Calculated properties

intermetallic CoCu$_{2}$Be$_{2}$ (space group I4/mmm, no. 139) was studied in r2SCAN+rVV10, where its average volume per atom equals 9.4 Å^3/atom.
Cs$_{2}$SnICl$_{3}$ (space group Cm, no. 8) was studied in r2SCAN+rVV10, where its average volume per atom equals 39.9 Å^3/atom.
SnSe (space group P63mc) was studied in HSE06+D3, where its average volume per atom equals 27.3 Å^3/atom. When SnSe (Fm-3m) is measured, the volume is 27.27 Å³/atom (diffraction).
BaSnBrCl$_{3}$ (space group P2$_{1}$/m, no. 11) was studied in r2SCAN+rVV10, where its average volume per atom equals 28.1 Å^3/atom.
Within r2SCAN+rVV10, SbAsP$_{2}$ (space group Cm, no. 8) is found to have an average volume per atom of 23.4 Å^3/atom.
Within GGA-PBE, AuGaS2 (space group C222) is found to have an average volume per atom of 21.8 Å^3/atom.
the potassium fluoride KF$_{3}$ (space group Pnnm, no. 58) was studied in r²SCAN, where its average volume per atom equals 17.0 Å^3/atom.
Within r²SCAN, the calcium scandium oxide Ca$_{2}$ScO$_{3}$ (space group C2/m, no. 12) is found to have an average volume per atom of 12.6 Å^3/atom.
RbHClF (space group Pmc21) was studied in r²SCAN, where its average volume per atom equals 21.3 Å^3/atom.
the yttrium scandium sulfide YScS$_{3}$ (space group Pnma, no. 62) was studied in HSE, where its average volume per atom equals 21.2 Å^3/atom.
Within r2SCAN+rVV10, LiSCN (lithium sulfocyanate) (space group C2/m, no. 12) is found to have an average volume per atom of 15.0 Å^3/atom.
Within r²SCAN, the zirconium niobium silicide Zr$_{3}$Nb$_{2}$Si$_{5}$ (space group Cmcm, no. 63) is found to have an average volume per atom of 16.6 Å^3/atom.